DFT results

* tetragonal InGa<sub>2</sub>Se<sub>4</sub> (No. 111), -1.2% biaxial strain in the (100) plane: BEEF-vdW electronic density of states near the Fermi level (within about 0.2 eV) 0.348 states/eV per atom, strain energy per atom 0.198 meV atom⁻¹, average in-plane stress (σ<sub>xx</sub> + σ<sub>yy</sub>)/2 (tensile > 0) -0.115 GPa
* americium oxychloride (AmOCl), nanosheet: rev-vdW-DF2+U+SOC maximum spin magnetic moment on a single atom 5.764 μB, largest absolute orbital contribution to an atom's magnetic moment 1.727 μB
* orthorhombic Ru<sub>3</sub>Ga<sub>2</sub>B<sub>2</sub> (No. 65): r2SCAN meta-GGA atomic volume 11.3 Å3/atom
* tetragonal sodium hydrogen selenide (NaHSe) (No. 129): LC-ωPBE threshold energy for strong absorption (10 per micrometer) 8.673 eV, reflectance (589 nm) 4.996 %, 589 nm refractive index 1.576, extinction coefficient k at 589 nm 0.000, 193 nm refractive index 1.716, extinction coefficient k at 193 nm 0.000
* Hf3Ta2N5 (C2/m): PET-OMAD-S (machine-learned potential) (remark: without LO-TO splitting) highest phonon wavenumber at q = 0 (without LO–TO splitting) 585 cm^-1
* YNiSb (F-43m): AM05+U bulk modulus B 100 GPa
* IrAl2BiO8 (Cmmm): HSE06 hybrid DFT magnetic moment per atom 0.17 μB/atom
* tetragonal zinc silicate (Zn<sub>2</sub>SiO<sub>4</sub>) (No. 139): TM atomic volume 9.3 Å3/atom; vs experiment: Zn2SiO4 (R-3): volume 12.52 Å³/atom (diffraction)
* trigonal Ag<sub>2</sub>InGaSe<sub>4</sub> (No. 164): HSE06 hybrid DFT calculated energy gap 0.80 eV; vs experiment: AgGa0.5In0.5Se2 (alloy, I-42d): band gap 1.4 eV (optical transmission edge)
* monoclinic HfZrTiN<sub>3</sub> (No. 11): WC electronic density of states near the Fermi level (within about 0.4 eV) 0.354 states/eV per atom
* trigonal BeCdHgSe<sub>3</sub> (No. 156), +1% biaxial strain in the (0001) plane, other dimensions held: GLLB-SC calculated minimum direct band gap 1.013 eV
* Ca2TiSe4 (Cmmm): GW (G0W0@r²SCAN) calculated minimum direct band gap 1.654 eV, median of the energy distribution of optical transitions 5.218 eV
* C2HgN2 (I-42d): r²SCAN+D3(BJ) calculated energy gap 4.97 eV
* Ga4Al3P2As5 (Imm2), at 4 GPa: PET-MAD-S 1.6 (machine-learned potential) atomic volume 21.0 Å3/atom
* tetragonal Mo<sub>2</sub>Rh<sub>3</sub> (No. 139): r2SCAN meta-GGA electronic density of states near the Fermi level (within about 0.2 eV) 1.097 states/eV per atom
* Ba2CaWO6 (C2/m): PET-OMAD-S+D3(BJ) (machine-learned potential) atomic volume 14.3 Å3/atom; vs experiment: Ba2CaWO6 (I4/m): volume 14.81 Å³/atom (diffraction)
* monoclinic Ca<sub>2</sub>CoPt<sub>3</sub> (No. 12): HSE06 hybrid DFT magnetic moment per atom 0.00 μB/atom
* orthorhombic tribromofluoromethane (CBr<sub>3</sub>F) (No. 62), at 6 GPa: DFT-LDA atomic volume 18.3 Å3/atom
* tetragonal Rb<sub>3</sub>NaS<sub>2</sub> (No. 115): DFT (PBEsol) calculated energy gap 1.81 eV
* orthorhombic Ag<sub>2</sub>HgSnS<sub>2</sub>Se<sub>2</sub> (No. 38): r²SCAN+D3(BJ) threshold energy for strong absorption (10 per micrometer) 1.581 eV, reflectance (589 nm) 26.13 %, 589 nm refractive index 2.824, 193 nm refractive index 2.140, extinction coefficient k at 193 nm 1.595
* CoSnF6 (I4/m), spins alternating (110) planes: vdW-DF-cx maximum spin magnetic moment on a single atom 2.624 μB
* monoclinic Mg<sub>3</sub>Y<sub>2</sub>Lu<sub>2</sub>Co<sub>2</sub> (No. 12), C2/m order with 75% unlike pairs: HSE06 hybrid DFT electronic density of states near the Fermi level (within about 0.4 eV) 0.578 states/eV per atom
* monoclinic Ag<sub>9</sub>Cu<sub>3</sub>Sn<sub>4</sub> (No. 6), -4.5% biaxial strain in the (010) plane, other dimensions held: r2SCAN meta-GGA (remark: doubtful) strain energy per atom 55.66 meV atom⁻¹
* tetragonal Fe<sub>2</sub>PtB<sub>2</sub> (No. 127), on the lattice of Fe2NiB2: r2SCAN meta-GGA (remark: doubtful) orbital magnetic moment μ<sub>L</sub> of the most magnetic species 0.032 μB
* monoclinic lithium cyanide (LiCN) (No. 9), at 0.5 GPa: HSE06 hybrid DFT calculated energy gap 6.68 eV
* monoclinic ScAg<sub>2</sub>InS<sub>4</sub> (No. 10): PBE0 threshold energy for strong absorption (10 per micrometer) 3.813 eV, reflectance (589 nm) 18.22 %, 589 nm refractive index 2.490, extinction coefficient k at 589 nm 0.000, 193 nm refractive index 2.474, extinction coefficient k at 193 nm 1.744
* monoclinic Bi<sub>2</sub>AlS<sub>4</sub>I (No. 12), +2% biaxial strain in the (001) plane: DFT-LDA atomic volume 24.8 Å3/atom
* orthorhombic GdY<sub>2</sub>Ag<sub>3</sub>In<sub>3</sub> (No. 38): r2SCAN meta-GGA magnetic moment per atom 0.80 μB/atom
* triclinic C<sub>10</sub>H<sub>18</sub>Br<sub>2</sub>N<sub>4</sub>S<sub>2</sub>Sn (No. 2), -1.2% uniaxial strain along [010]: PET-MAD-S 1.6+D3(BJ) (machine-learned potential) (remark: doubtful: the cell's symmetry or starting geometry may have kept it from a lower structure) strain energy per atom 0.129 meV atom⁻¹
* orthorhombic Cu<sub>4</sub>CdHgSn<sub>2</sub>Te<sub>8</sub> (No. 38): r2SCAN meta-GGA maximum first-shell bond length around copper 2.590 Å
* trigonal TaVN<sub>2</sub> (No. 164): r2SCAN meta-GGA electronic density of states near the Fermi level (within about 0.4 eV) 0.442 states/eV per atom
* monoclinic InPd<sub>4</sub>BiSb<sub>2</sub> (No. 8), Cm order: PET-OMat-S (machine-learned potential) G<sub>VRH</sub> 22.59 GPa, Young's modulus E in the Hill approximation 62.64 GPa, highest phonon frequency at q = 0 for the cell used in the calculation 190.7 cm^-1, energy per atom referenced to the Imm2 atomic arrangement -6.858 meV atom⁻¹, ν (Hill average) 0.387, polycrystalline longitudinal sound velocity 3.568 km s⁻¹